When Pt5Zn2Si (space group Pbam) is calculated with r2SCAN, the shortest Pt–Si bond length is 2.45 Å and the shortest Pt–Zn bond length is 2.62 Å. When orthorhombic La2Mg4CoPt (space group No. 38) is calculated with r2SCAN, the d ln M/d ln V is 1.06 and the hydrostatic bulk modulus is 53.5 GPa. When trigonal MnPS3 (space group No. 162) is calculated with HSE06, the theoretical band-gap energy is 2.94 eV. In the lab, MnPS3 (C2/m) shows a band gap of 3.0 eV. When triclinic AgBi6O4(PO4)4 (space group No. 2) is calculated with r2SCAN, the bulk-to-shear modulus ratio is 1.89, the longitudinal acoustic velocity is 4.04 km/s, the speed of sound (transverse waves) is 2.25 km/s, the average sound velocity is 2.50 km/s, the T_D is 313 K and the minimum phonon thermal conductivity is 0.84 W m⁻¹ K⁻¹. When orthorhombic Cr3FeB2 (space group No. 42) is calculated with r2SCAN, the heat of formation is -0.18 eV/atom. We ran r2SCAN on orthorhombic Sr3Au8 (space group No. 71) and found that its first-neighbor distance r(Au–Au) is 2.69 Å and its shortest Sr–Au bond length is 3.28 Å. When La2CoCuGa (space group P21/m) is calculated with r2SCAN, the Cu NQCC (absolute value) is 16.0 MHz, the position of the highest-frequency peak in the copper NQR spectrum is 8.88 MHz, the V_zz(Ga) is 4.80 ×10²¹ V/m², the η_Q(Ga) is 0.81, the Ga NQCC (absolute value) is 19.8 MHz and the position of the highest-frequency peak in the gallium NQR spectrum is 11.0 MHz. We ran r2SCAN on monoclinic Sc4Hf2Al3N3 (space group No. 15) and found that its Drude plasma energy ħΩ_p is 3.37 eV, its rms band velocity at the Fermi level is 4.38 ×10⁵ m/s, its figure of merit ρ_0λ is 20.3 ×10⁻¹⁶ Ω m², its plasma frequency along the direction where it is lowest is 1.68 eV, its max. plasma freq. is 3.99 eV and its electrical resistivity times electron mean free path (ρ·λ) for transport along the best axis is 15.0 ×10⁻¹⁶ Ω m².